Calculated properties

crystal  space group  system  method  remark  result  experimental value
orthorhombic Ca1 O8 Sr1 Y4  No. 38  +2.4% biaxial strain in the (001) plane  DD-r2SCANH  -  computed smallest direct gap 5.899 eV  -
monoclinic In$_2$ZnSiO$_4$  #12  -  DFT (LDA)  -  density of states within about 0.2 eV of the Fermi level 0.036 states/eV per atom  -
orthorhombic CuC$_2$N$_3$  #63  +2% uniaxial strain along [001]  HSE06+D3  -  mean electron mass 0.43 electron masses  -
Zr2V4TaMoGe4  I4mm  -  DFT-r2SCAN  -  elastic constant C33 346.6 GPa; elastic constant C44 90.24 GPa; Poisson's ratio (Hill average) 0.319; longitudinal speed of sound in a polycrystal 5.775 km/s; transverse speed of sound in a polycrystal 2.979 km/s; elastic Debye temperature 396.0 K  -
BaSrCdLaTe4  Imma  Imma order with 100% unlike pairs  SevenNet-0 (machine-learned potential)  -  transverse speed of sound in a polycrystal 1.500 km/s; elastic Debye temperature 151.2 K  -
triclinic Be2AlGaSi2P6  P1, triclinic  -  DFT-r2SCAN  -  volume 17.8 Å³ per atom  -
anatase TiO2  I41/amd  -1.5% uniaxial strain along [100]  DFT-HSE06  -  lattice constant c 9.690 Å; density 3.915 g/cm³; mean distance to the nearest neighbour 1.916 Å; shortest distance from O to its first shell of neighbours 1.907 Å; longest distance from O to its first shell of neighbours 2.007 Å; mean transverse strain 0.609 %  unstrained TiO2 (anatase, I41/amd): a = 3.782, c = 9.502 Å (single crystal, diffraction), density = 3.8 g/cm³
Zr3RuZn2  I4/mmm  I4/mmm order with 67% unlike pairs  DFT-HSE06  doubtful: it includes the strain energy of another functional's geometry  energy of formation -0.41 eV per atom  -
trigonal CrSCl  #156  at 6 GPa  SCAN0  -  net moment 1.00 μB per atom  -
tetragonal Ta$_2$Mn$_4$GeSi  #123  on the lattice of V2Mn4GeSi  PET-OMat-S (machine-learned potential)  -  shear modulus (Hill average) 132.9 GPa; Young's modulus (Hill average) 350.5 GPa; elastic constant C11 501.9 GPa; elastic constant C12 231.7 GPa; elastic constant C13 214.7 GPa; elastic constant C33 569.0 GPa  -
tetragonal FeIr$_4$In$_3$  #123  +1.2% biaxial strain in the (001) plane  GAM  doubtful: it relaxed to a cell whose proportions differ from the given one's by over 8%  volume 16.5 Å³ per atom  -
monoclinic TiSnPtTe$_6$  #8  -  DFT-PBEsol  doubtful: it relaxed to a cell whose proportions differ from the given one's by over 8%  volume 27.4 Å³ per atom  -
wurtzite InN  #186  +3.38% shear strain between [1-100] and [11-20]  GFN1-xTB (tight binding)  -  energy relative to the unstrained cell 1.911 meV/atom; shear stress 1.038 GPa  -
α-Al$_4$SiC$_4$  -  +2% uniaxial strain along [0001], other dimensions held  DFT-HSE06  -  mean distance to the nearest neighbour 1.952 Å; shortest distance from Al to its first shell of neighbours 1.918 Å; longest distance from Al to its first shell of neighbours 2.236 Å  -
Na3AuS2  R32  -  DFT (LDA)  -  volume 28.1 Å³ per atom  Na3AuS2 (R-3c): volume = 23.31 Å³/atom (diffraction)
tetragonal TaV$_2$Mo$_3$  #139  on the lattice of TaNb2Mo3  DFT-r2SCAN  -  density of states within about 0.4 eV of the Fermi level 0.982 states/eV per atom  -